Simulation summary

HSE06 gives cubic Mo3Pd in Pm-3n, no. 223 (remark: doubtful: it includes the strain energy of another functional's geometry) an enthalpy of formation of 0.15 eV atom⁻¹.
r2SCAN+D3(BJ)-ATM gives tetragonal BrCl4Cs2OTa in I4mm, no. 107 a V/N of 30.7 Å3/atom.
PBEsol predicts that cubic InOs2Ta in Fm-3m, no. 225 has a VRH Poisson's ratio of 0.296, a longitudinal wave velocity of the polycrystalline aggregate of 5.005 km/s, a polycrystalline transverse sound velocity of 2.694 km/s and a ΘD (elastic) of 355.6 K.
AM05 predicts that rhombohedral ordered Hg0.8Zn0.2S0.8Se0.2 in R3m, no. 160 (remark: doubtful: it includes the strain energy of another functional's geometry) has an enthalpy of formation of -0.25 eV atom⁻¹.
HSE06 gives KRb3Zn2Se4 in Cm a density of 3.835 g/cm^3, a mean nearest-neighbour distance of 2.888 Å, a lattice parameter a of 15.38 Å, a length of lattice vector b of 6.577 Å, a unit-cell edge length c of 7.174 Å and an angle β between the conventional lattice vectors a and c of 117.7 degrees.
r2SCAN gives trigonal Ge2PbSi5 in P3m1, no. 156 an enthalpy of formation of 0.17 eV atom⁻¹.
GW (G0W0 from r2SCAN) predicts that monoclinic CaGe3S4 in Pm, no. 6 ((010) in-plane biaxial strain of +2.4%) has a computed band gap of 1.19 eV.
optB88-vdW gives Ag5Cu in P-3m1 an enthalpy of formation of 0.04 eV atom⁻¹.
r2SCAN+D3(BJ) gives rhombohedral HSe2Ta in R3m, no. 160 a CBM effective mass of 0.57 m_e.
AM05 gives rhombohedral H6MnNa3 in R-3, no. 148 a magnetization M of 0.20 μB per atom.
rVV10 gives monoclinic Mo2PtS6 in C2/m, no. 12 (remark: without LO-TO splitting) a highest-frequency Γ mode without LO–TO splitting of 420 cm^-1.
HSE06 gives cubic IrMoTiV in F-43m, no. 216 a D(E) averaged from about 0.2 eV below to about 0.2 eV above EF of 0.160 states/eV per atom and a Fermi-surface average of vF of 3.797 10⁵ m/s.
BEEF-vdW gives trigonal S6TaTiV in P3m1, no. 156 (remark: doubtful: it relaxed to a cell whose proportions differ from the given one's by over 8%) a D(E) averaged from about 0.2 eV below to about 0.2 eV above EF of 0.403 states/eV per atom, a spin polarization P close to the Fermi level of 32.27 % and a maximum local spin moment of 1.124 μB.
r2SCAN predicts that tetragonal LiNaRaSe4Sn in I-4, no. 82 (+3.6% uniaxial deformation along [001]) has a static dielectric constant κ of 9.6.
DD-r2SCANH gives defect chalcopyrite cadmium indium telluride (under 3 GPa) a computed band gap of 1.88 eV. Experimentally, CdIn2Te4 (I-4) at ambient pressure has a band gap of 1.2 eV (295 K, photocurrent spectroscopy).
M08-HX predicts that tetragonal Al2AsGaP2 in I-4m2, no. 119 (+4.5% uniaxial deformation along [110]) has a computed band gap of 3.96 eV.
HSE06 gives orthorhombic Br3I2In4Tl in Imm2, no. 44 an enthalpy of formation of -0.71 eV atom⁻¹.
r2SCAN+D3(BJ) gives trigonal MoS3TaTe in P3m1, no. 156 ((0001) in-plane biaxial strain of -2%) a spin polarization P close to the Fermi level of -65.55 % and a ⟨σ∥⟩ (tension positive) of -3.818 GPa.
PBEsol predicts that trigonal ordered Mg0.25Hg0.25Zn0.5Se in P3m1, no. 156 has an enthalpy of formation of -0.66 eV atom⁻¹.
PET-OMat-S+D3(BJ) (machine-learned potential) predicts that trigonal HfS3Se3Sn2 in P3m1, no. 156 (remark: without LO-TO splitting) has a highest-frequency Γ mode without LO–TO splitting of 328 cm^-1.
PBEsol predicts that trigonal Cd2MgO3 in P-3m1, no. 164 ((0001) in-plane biaxial strain of -0.75%) has a lowest zone-centre optic mode frequency (negative when imaginary) of 95.07 cm^-1, an average lattice thermal conductivity at room temperature of 5.953 W/(m·K), a lattice thermal conductivity perpendicular to the c axis at room temperature of 6.205 W/(m·K), a lattice contribution to the c-axis thermal conductivity at room temperature of 5.448 W/(m·K) and a κl,avg (300 K, no isotope scattering) of 6.051 W/(m·K).
RPA@r2SCAN predicts that trigonal HfMo2N4Nb in P3m1, no. 156 has an enthalpy of formation of -0.77 eV atom⁻¹.
r2SCAN gives tetragonal ordered PbS0.25Se0.5Te0.25 in P4/mmm, no. 123 an enthalpy of formation of -0.61 eV atom⁻¹.
PBEsol gives tetragonal strontium tungsten oxide a lowest zone-centre optic mode frequency (negative when imaginary) of 68.81 cm^-1, an average lattice thermal conductivity at room temperature of 2.497 W/(m·K), a lattice contribution to the c-axis thermal conductivity at room temperature of 2.344 W/(m·K) and a κl,avg (300 K, no isotope scattering) of 2.507 W/(m·K). As measured, SrWO4 (I41/a) has a thermal conductivity of 3 W/(m K) (single crystal, 298 K) and a thermal conductivity of 2.95 W/(m K) (along c, at 303 K, by the laser flash method, on a single crystal).
HSE06 gives monoclinic Li2SeSnSrTe3 in Cm, no. 8 (remark: doubtful: it includes the strain energy of another functional's geometry) a ΔH_mix relative to Li2SrSnSe4 (I-42m) and Li2SrSnTe4 (I-42m) of 7.978 meV atom⁻¹.
LDA predicts that CsGaTe2 in P42/m has a CBM effective mass of 0.48 m_e.
TASK gives monoclinic Br6SbTl in C2/m, no. 12 a CBM effective mass of 0.75 m_e.
MGGAC gives orthorhombic CoLa2MnSi6 in Amm2, no. 38 ((001) in-plane biaxial strain of -2.25%) a D(E) averaged from about 0.2 eV below to about 0.2 eV above EF of 0.416 states/eV per atom.
LDA predicts that cubic InMn4Nb in F-43m, no. 216 has a D(E) averaged from about 0.2 eV below to about 0.2 eV above EF of 1.335 states/eV per atom, a spin polarization P close to the Fermi level of 25.08 % and a maximum local spin moment of 0.558 μB.
optB88-vdW predicts that triclinic AlInS3Se3Zn3 in P1, no. 1 has an enthalpy of formation of -0.86 eV atom⁻¹.
HSE06+D3(BJ) predicts that rhombohedral zirconium(IV) telluride in R-3m, no. 166 (remark: without LO-TO splitting) has a highest-frequency Γ mode without LO–TO splitting of 234 cm^-1.
PET-OMat-S+D3(BJ) (machine-learned potential) gives SrCdAsI in R-3m (+2% biaxial strain in the (0001) plane) an energy relative to the unstrained structure of 4.939 meV atom⁻¹ and a ⟨σ∥⟩ (tension positive) of 1.202 GPa.